formula  symmetry  system  observed  functional  remark  result
Ti$_2$InB  #194  -  -  GGA-PBEsol  -  intrinsic (phonon-limited) resistivity along the easy transport direction at 300 K 16.10 uOhm cm; ρ$_{max}$/ρ$_{min}$ over crystal directions 4.80; electron-phonon resistivity at 77 K in the Ziman approximation 3.11 uOhm cm; temperature coefficient of resistivity (TCR) due to electron-phonon scattering at 300 K 0.39 % per K; Drude transport lifetime τ$_{tr}$ at T = 300 K 12.5 fs; ħω_p (PBEsol) 4.23 eV
ScCoSi  #62  -  -  r²SCAN  -  maximum local magnetic moment 0.59 Bohr magnetons; μ_0M_s 0.00 T; absolute value of the spin polarization at E$_F$ 0.0 %; min(E$_{non}$-FM) − E$_{FM}$ -6 meV per magnetic atom
NaZnP  #216  -  -  HSE  -  computed minimum direct band gap 1.56 eV
FeOCl-type zirconium nitride iodide  -  -  -  r²SCAN  -  ion-clamped dielectric constant 5.94
CsKWO4  Cmcm  -  -  r²SCAN  -  E$_{form}$ -2.3 eV atom⁻¹
Zn(NO3)2  R-3  -  -  r2SCAN+rVV10  -  crystal density 3.28 g/cm3; energy relative to competing phases 13 meV atom⁻¹; cohesive energy 3.78 eV atom⁻¹
LaNiN  #131  -  -  PBEsol with the coupling to phonons  -  Sommerfeld coefficient 4.15 mJ/(mol K²)
potassium tribromide (KBr$_3$)  #61  -  -  r²SCAN  -  electronic part of the relative permittivity at the r²SCAN level 3.55
K$_4$Na$_4$Ni$_3$Ga$_4$  #164  -  -  r2SCAN+rVV10  -  E$_{form}$ -0.1 eV atom⁻¹
Sr$_2$La$_2$P$_3$H  #123  -  -  HSE  -  computed energy gap 0.0 eV
KLi$_3$TiS$_4$  #215  -  -  r2SCAN+rVV10  -  crystal density 1.74 g/cm3; energy relative to competing phases 38 meV atom⁻¹; cohesive energy 4.08 eV atom⁻¹
Li$_2$TaSbO$_6$  #146  -  -  r²SCAN  -  E$_{form}$ -2.4 eV atom⁻¹
Na$_4$RhH$_4$  #87  -  -  r2SCAN+rVV10  -  minimum ħω_p over polarizations 2.47 eV; integrated solar absorptance A$_{sol}$ of an optically flat surface 60 %; Q$_{LSP}$ (−ε′/ε″) at 633 nm 0.00; power reflection coefficient at 633 nm 36 %; T$_{vis}$ (daylight, 10 nm thick film) 88 %; reflectivity difference ΔR between polarisations at λ = 633 nm 77 points
CuAlGe2As4  I-4  -  -  r2SCAN+rVV10  without LO-TO splitting  highest-frequency Γ mode without LO–TO splitting 366 1/cm
dihydrogen monoxide (H$_2$O)  #29  -  H2O (R-3): volume = 8.45 Å³/atom (diffraction)  r2SCAN+rVV10  -  volume per atom 6 A^3/atom
orthorhombic Bi₃Ni₃Ti₂K  Imm2  temperature: 300  -  Boltzmann equation in PET-OMat (on a structure that the potential relaxed and DFT didn't)  -  average lattice thermal conductivity at 300 K from the Boltzmann transport equation with a machine-learned potential 1.40 W/m·K; lattice contribution to the thermal conductivity at 300 K, maximum over all directions (Boltzmann transport, machine-learnt potential) 1.80 W/m·K; κ$_L$ along the lowest-κ direction at 300 K (MLIP, BTE) 1.00 W/m·K; anisotropy factor κ$_{lat}$(max)/κ$_{lat}$(min) at T = 300 K from the BTE with MLIP force constants 1.88; average isotopically pure lattice thermal conductivity at 300 K (BTE, machine-learning potential) 1.40 W/m·K; mean relative phonon linewidth at 300 K (BTE, machine-learning potential) 2.7 %
ordered Cs$_{0.5}$Rb$_{0.5}$N$_3$  #166  -  -  r²SCAN  -  volume per atom 26 A^3/atom
rubidium auride (RbAu)  #194  -  -  r²SCAN  -  E$_{form}$ -0.3 eV atom⁻¹
Sr$_2$ScTaO$_6$  #87  -  -  HSE  -  computed energy gap 5.0 eV
TaMoS$_4$  #51  -  -  rev-vdW-DF2  -  volume per atom 19 A^3/atom
LaPbSbTe  P4/mmm  -  -  r2SCAN+rVV10  -  E$_{form}$ -1.0 eV atom⁻¹
LiAsTe$_2$  #166  -  -  r2SCAN, of the electrons alone, at long wavelengths  -  n$_{max}$ − n$_{min}$ 1.531; refractive index 4.500
ZrRhSi  #62  -  -  r²SCAN  -  photon-energy span of the hyperbolic band 0.00 eV; CIELAB chroma 4; lightness in CIE L*a*b* colour space 76; CIELAB red–green component 2; CIELAB yellow-blue coordinate b* 3; minimum ħω_p over polarizations 2.51 eV
Ta(TeO$_3$)$_2$Cl  #2  -  -  DD-r2SCANH with spin-orbit coupling  -  DD-r²SCANH E$_g$(min. direct) − E$_g$(fundamental) 0.00 eV